DFT results

Within r2SCAN+rVV10, at 0 K, by one route, hexagonal ZnRb6S4 (space group #186) is found to have a spontaneous electric polarisation (Ps) of 2.7 μC/cm2.
Within r2SCAN, rhombohedral BaGeTe2 (space group #166) is found to have a net magnetization of 0.0 μ_B/atom.
Within r2SCAN+rVV10, tetragonal Cs2GeBr2F4 (space group #139) is found to have a calculated band gap of 4.1 eV.
WOBr4 (space group I4) was studied in r2SCAN+D4, where its net magnetization equals 0.0 μ_B/atom.
Ca2PdSiC6 (space group P-6m2) (wavelength: 633, thickness: 10) was studied in PBEsol, where its plasma energy (minimum over polarisation directions) equals 1.05 eV, its ratio of the two largest principal plasma energies (smaller/larger) equals 1, its reflectivity at 633 nm equals 61 %, its −ε′/ε″ (633 nm) equals 0.52, its CIELAB L* equals 77 and its CIE a* equals 2.
CsHgSO4 (space group C2/m) was studied in HSE06, where its calculated band gap equals 4.5 eV.
Within r2SCAN+rVV10, tetragonal BiHg6Pd2Pr (space group #139) is found to have a formation energy from the elements of -0.3 eV atom⁻¹.
rhombohedral CaSiF6 (space group #148) was studied in r2SCAN, of the electrons alone, at long wavelengths, where its birefringence Δn equals 0.007 and its index of refraction (n) equals 1.400.
trigonal RbTlSe2O8 (space group #150) was studied in r2SCAN, where its ρ_calc equals 4.75 g/cm^3, its energy relative to competing phases equals 21 meV/atom and its cohesive energy (E_coh) equals 3.50 eV atom⁻¹.
B1 NaH was studied in rev-vdW-DF2, where its volume per atom equals 14 Å³/atom. Measurements on it find a volume of 14.53 Å³/atom (diffraction).
Within r2SCAN, for the best-conducting or the mean polarisation, orthorhombic Cu3Sr2O5 (space group #71) is found to have a photon energy at which the imaginary part of the interband dielectric function reaches 1 (highest-conductivity polarization or polarization average) of 0.58 eV and an energy ħω_pl of the lowest plasma resonance (highest-conductivity or mean polarisation) of 2.84 eV.
Within r2SCAN+U, Na3Li3Cr2F12 (space group Ia-3d) is found to have a calculated minimum direct band gap of 4.24 eV.
Within a model fitted to full electron-phonon transport (PBEsol, on bands fitted to HSE06's, with spin-orbit coupling), LiBe2AlTe4 (space group I-4) (carriers: holes) is found to have a peak directionally averaged thermoelectric power factor for holes, predicted by a model fit to full matrix elements of 15 μW/(cm K²).
Within r2SCAN, tetragonal SnCdLi2S4 (space group #121) is found to have a static εr of 8.
hexagonal ordered Cs0.5Rb0.5O (space group #194) was studied in r2SCAN, where its net magnetization equals 0.0 μ_B/atom.
cubic BaKSb (space group #216) (temperature: 300) was studied in r2SCAN, where its maximum directional lattice thermal conductivity at 300 K from the Boltzmann transport equation with r2SCAN equals 2.84 W/mK, its r2SCAN-BTE orientationally averaged lattice thermal conductivity at 300 K in the isotopically pure limit equals 2.85 W/mK, its four-phonon scattering fraction for heat-carrying modes at 300 K from the Boltzmann transport equation with r2SCAN equals 8 % and its phonon mean free path at 50% cumulative lattice thermal conductivity at 300 K (BTE, r2SCAN) equals 33.8 nm.
AcBr3 (space group P63/m) was studied in self-consistent phonons (a learned potential corrected by PBEsol, on DFT's structure as the potential relaxed it when warm), where its volume per atom at 300 K (SCPH, PBEsol-corrected ML potential) equals 33.15 Å³/atom and its SCPH anharmonicity score at 300 K for the structure relaxed by a PBEsol-corrected machine-learned interatomic potential equals 0.26. In experiments on it, the volume is 33.06 Å³/atom (diffraction).
Within r2SCAN, Th3Rh2SnSb2 (space group P3m1) is found to have a volume per atom of 27 Å³/atom.
PaNpO6 (space group Fm-3m) was studied in PBEsol, where its formation energy from the elements equals -2.9 eV atom⁻¹.
rhombohedral GaInCdS4 (space group #160) was studied in r2SCAN+rVV10 with independent particles and r2SCAN+rVV10's gap, where absorption reaches 1 per μm, where its optical absorption edge taken at α = 1 μm⁻¹ equals 1.75 eV.
Within r2SCAN, tetragonal In2Au4Sr (space group #139) is found to have a net magnetization of 0.0 μ_B/atom.
rhombohedral HfHgF6 (space group #148) was studied in r2SCAN, of the electrons alone, at long wavelengths, where its index of refraction (n) equals 1.549 and its birefringence Δn equals 0.040.
Within r2SCAN+rVV10, LuCl3 (space group Cmcm) is found to have a formation energy from the elements of -2.6 eV atom⁻¹. As measured, LuCl3 (C2/m) has a formation enthalpy of -986 kJ/mol.
orthorhombic CuYBaTe3 (space group #63) was studied in HSE06, where its calculated minimum direct band gap equals 1.51 eV.